According to DFT-HSE06, Al2Ti2GeO9 [C2/c] (temperature: 300) has a component of the lattice thermal conductivity tensor along c at 300 K (DFT-HSE06, BTE) of 6.71 W m⁻¹ K⁻¹.

According to DFT-r2SCAN, Rh2Sb [Fm-3m, no. 225] has a cell volume per atom of 18.0 Å³ per atom. In the lab, Rh2Sb (Pnma) shows a volume of 15.89 Å³/atom (diffraction).

At the DFT-HSE06 level, In2SbP [I-42d, no. 122] shows a cell volume per atom of 30.0 Å³ per atom.

According to DFT-r2SCAN, Al4Sc2Ho3 [P63/mcm, no. 193] has a modulus of rigidity of 39 GPa and an E of 97 GPa.

At the DFT-r2SCAN level, Os2ScSb [Fm-3m, no. 225] shows a cell volume per atom of 16.2 Å³ per atom.

According to r²SCAN+rVV10, InAsS [P21/m, no. 11] has a cell volume per atom of 21.7 Å³ per atom.

According to DFT-r2SCAN, ScFeI [F-43m, no. 216] (no spin) has a modulus of rigidity of 65.6 GPa and an E of 166 GPa.

According to r²SCAN+rVV10, V7SbO20 [P1, no. 1] has a modulus of rigidity of 44 GPa and an E of 105 GPa.

At the DFT-r2SCAN level, Ga3In2ScO9 [P63cm, no. 185] shows a mass density of 6.17 g/cc, an energy above the convex hull of competing phases of 13 meV per atom and a crystal binding energy relative to isolated atoms of 5.15 eV atom⁻¹.

According to r²SCAN+rVV10, SnPt2S6 [P-3m1, no. 164] has a formation energy of -0.46 eV atom⁻¹.

At the DFT-r2SCAN level, BiYTeO6 [P212121, no. 19] (temperature: 300) shows a phonon thermal conductivity κ_ph in the direction where it is highest, from the Boltzmann equation with r2SCAN at 300 K of 2.04 W m⁻¹ K⁻¹, a r2SCAN-BTE orientationally averaged lattice thermal conductivity at 300 K in the isotopically pure limit of 1.70 W m⁻¹ K⁻¹, a τ_4ph⁻¹/τ_tot⁻¹ for heat-carrying modes (r2SCAN-BTE, T = 300 K) of 6.9 %, a phonon MFP at 50% of cumulative κ_L at 300 K from the Boltzmann transport equation with r2SCAN of 22.0 nm, a r2SCAN phonon thermal conductivity in the a direction at 300 K from Boltzmann transport theory of 2.04 W m⁻¹ K⁻¹ and a b-axis lattice thermal conductivity at 300 K from the Boltzmann transport equation with r2SCAN of 1.28 W m⁻¹ K⁻¹.

At the DFT-r2SCAN level, Al2ZnSiN4 [Pmn21, no. 31] shows a formation energy of -1.30 eV atom⁻¹.

According to r²SCAN+rVV10, Bi2Sb2Te [R-3m] has a mass density of 8.26 g/cc, an energy above the convex hull of competing phases of 94 meV per atom, a crystal binding energy relative to isolated atoms of 2.64 eV atom⁻¹ and a DOS at the Fermi level of 0.60 per eV per atom.

At the rev-vdW-DF2 level, BiCa6O6 [I4/mmm, no. 139] shows a cell volume per atom of 15.4 Å³ per atom.

According to the Wannier-Mott model (on r²SCAN's masses and permittivity), zinc-blende GaN [F-43m] (remark: by the Wannier-Mott model) has a calculated excitonic binding energy entering the optical bandgap of 0.05 eV.

At the Boltzmann equation in r²SCAN+U level, GaFeZnO4 [Imma, no. 74] (temperature: 300) (remark: without scattering by spins) shows an average lattice thermal conductivity at 300 K (r2SCAN+U) of 19.8 W m⁻¹ K⁻¹, a minimum over directions of the lattice thermal conductivity κ_l at 300 K from Boltzmann transport using r2SCAN with a Hubbard U correction of 19.55 W m⁻¹ K⁻¹ and a ratio of κ_ph along the most conductive direction to that along the least conductive (300 K, Boltzmann equation, r²SCAN+U) of 1.04.

At the r²SCAN+D4 level, hexagonal mercury oxide shows a mass density of 10.97 g/cc and an energy above the convex hull of competing phases of -405 meV per atom. Experiment gives HgO (P3221) a density of 11.14 g/cm³ (trigonal).

At the optB86b-vdW level, Rb2Nb3W3O14F4 [Pmm2] shows a cell volume per atom of 14.7 Å³ per atom.

According to a photodiode's simulation (drift-diffusion, with HSE06's gap and carriers and r²SCAN+rVV10's spectrum), InSbSe [P2/m, no. 10] (wavelength: 980, thickness: 1000, diameter: 20, bias: 1, gap: HSE06, bands: hse06) has a PD bandwidth of 8.58 GHz, a quantum efficiency under 980 nm illumination of 97 %, a η × f_3dB of 8.30 GHz and a photocurrent density at saturation of 608.7 A/cm².

According to DFT-HSE06, TcIrSi3 [Pbcn] has a calculated smallest direct gap of 1.44 eV.

According to r²SCAN's bands fitted to HSE06's (with spin-orbit coupling), Cu3SnP7 [P21/m] (temperature: 600, bands: hse06, carriers: electrons, doping: 19) has a HSE06+SOC band gap of the bands used of 1.14 eV.

According to DFT-r2SCAN, Au5W2Ta3Mg4 [P4/mmm, no. 123] has a formation energy of -0.37 eV atom⁻¹.

At the r²SCAN+U level, Ga2Ti3O7 [P21/m] shows a cell volume per atom of 13.6 Å³ per atom.

At the r²SCAN+rVV10 level, InSe3 [P1, no. 1] shows a magnetic moment of 0.00 μB per atom.